trimanganese tetroxide (Mn3O4) (space group Fd-3m)
functional: r²SCAN
remark: doubtful
mean atomic volume: 11.1 Å^3/atom
experiment: Mn3O4 (I41/amd): volume = 11.21 Å³/atom (diffraction)

GaInO3 (space group R32), -0.75% uniaxial strain along [0001]
functional: MACE-MPA-0+D3(BJ) (machine-learned potential)
mean atomic volume: 11.3 Å^3/atom
experiment: unstrained GaInO3 (P63/mmc): volume = 11.42 Å³/atom (diffraction)